Simulation summary

CaCd2As2 (P-3m1)
functional: r2SCAN
remark: doubtful: it includes the strain energy of another functional's geometry
energy of formation: -0.73 eV per atom

ZrMoTi6S16 (Immm)
functional: GFN1-xTB (tight binding)
remark: doubtful: it relaxed to a cell whose proportions differ from the given one's by over 8%
density of states within about 0.4 eV of the Fermi level: 0.629 states/eV per atom
energy of mixing from ZrTi3S8 and MoTi3S8 in the Cmmm structure: -5.768 meV/atom

glaserite-type K1.5Na0.5SeO4
functional: r2SCAN
energy of formation: -1.54 eV per atom

Si2CGe (P-4m2)
functional: LDA
density of states within about 0.4 eV of the Fermi level: 0.187 states/eV per atom

Cs5Ca2As3 (I4/mmm)
functional: PET-MAD-S 1.6+D3(BJ) (machine-learned potential)
volume: 38.4 Å³ per atom

platinum(IV) selenide (PtSe2), two-dimensional crystal
functional: PBEsol
ionization potential: 5.73 eV

ordered W0.5Mo0.5(010) slab (Cmmm), t_film = 9.0 Å
functional: PBE
mean distance to the nearest neighbour: 2.682 Å
distance between the film's outermost nuclei: 6.584 Å
shortest distance between two atoms: 2.678 Å

HfSn3Se6S2, two-dimensional crystal
functional: PBE
ionization potential: 6.05 eV

rutile MgF2 (P42/mnm), (100) surface, 11.7 Å film
functional: PBE
calculated band gap: 6.37 eV
experiment: bulk MgF2 (P42/mnm): band gap 12.4 eV (reflectance)

WMoN2 (Pmm2), neutral N vacancy (next to 2 Mo and 4 W), 32-atom cell, from the pure elements
functional: PBE
defect formation energy: -0.06 eV

cristobalite-like germanium(IV) selenide (I-42d)
functional: optB86b-vdW
calculated band gap: 1.33 eV
experiment: GeSe2 (amorphous): optical gap 2.25 eV

Au5CuSn6 (C2/m), neutral tin vacancy (VSn) (next to 6 Au), vs. pure elements, 36 atoms/cell
functional: MACE-MPA-0 (machine-learned potential)
defect formation energy: 1.07 eV